We ran DD-RSH-CAM on NiSiO3 (R-3) (-2.25% uniaxial strain along [0001]) and found that its calculated band gap is 7.86 eV.
When ScZrPd4Ga2 (P-6m2) is calculated with DFT (LDA), the DOS within ~0.2 eV of EF is 0.642 states/eV per atom.
When Cd5STe4 (I-4) is calculated with DFT (r2SCAN), the heat of formation is -0.61 eV/atom.
When Mn2FeSn (P4/mmm) is calculated with vdW-DF-cx, the net magnetization is 1.53 μB/atom. When Mn2FeSn (alloy, P63/mmc) is measured, the saturation moment per atom is 1.045 μB (5 K, neutron powder diffraction).